{"formula": "Sc3Zr2Co4Pd6Al5", "sg": "I-4m2", "xc": "DFT (r2SCAN)", "largest atomic moment [μB]": 1.59, "magnetisation [T]": 0.00, "size of the spin polarisation at Fermi level [%]": 0.00, "lead of parallel spins over the best other order [meV per magnetic atom]": -31}
{"formula": "TiCr2In", "sg": "P42/mmc", "xc": "DFT (r2SCAN)", "largest atomic moment [μB]": 3.35, "magnetisation [T]": 0.00, "size of the spin polarisation at Fermi level [%]": 0.00, "lead of parallel spins over the best other order [meV per magnetic atom]": -580}
{"formula": "CsRb2In6", "sg": "I4/mmm", "xc": "DFT (r2SCAN)", "largest atomic moment [μB]": 0.07, "magnetisation [T]": 0.00, "size of the spin polarisation at Fermi level [%]": 0.00}
{"formula": "CoRh2", "sg": "P63/mmc", "xc": "DFT (r2SCAN)", "largest atomic moment [μB]": 2.21, "magnetisation [T]": 0.00, "size of the spin polarisation at Fermi level [%]": 0.00, "lead of parallel spins over the best other order [meV per magnetic atom]": -18}
{"formula": "Cd3MnFe4Ga4S16", "sg": "P-42m", "xc": "hybrid DFT (HSE06)", "remark": "the magnetic order is undecided", "largest atomic moment [μB]": 4.29, "magnetisation [T]": 0.09, "lead of parallel spins over the best other order [meV per magnetic atom]": -321}
{"formula": "Y5V2O12", "sg": "P-1", "xc": "r2SCAN+U", "largest atomic moment [μB]": 0.40, "magnetisation [T]": 0.00, "lead of parallel spins over the best other order [meV per magnetic atom]": -4}
{"formula": "Li2CuO2", "sg": "Immm", "lab value": "ordered moment = 0.96 μB (orthorhombic Immm, for Cu, powder neutron diffraction), saturation moment per atom = 0.198 μB (single crystal, in a saturating field, 1.45 K, pulsed-field magnetization to 60 T)", "xc": "r2SCAN+U+rVV10", "largest atomic moment [μB]": 0.66, "magnetisation [T]": 0.00, "lead of parallel spins over the best other order [meV per magnetic atom]": -3}
{"formula": "K2Ba2Cu5Ti5F36", "sg": "P-1", "xc": "r2SCAN+U", "largest atomic moment [μB]": 0.77, "magnetisation [T]": 0.01, "lead of parallel spins over the best other order [meV per magnetic atom]": -24.6}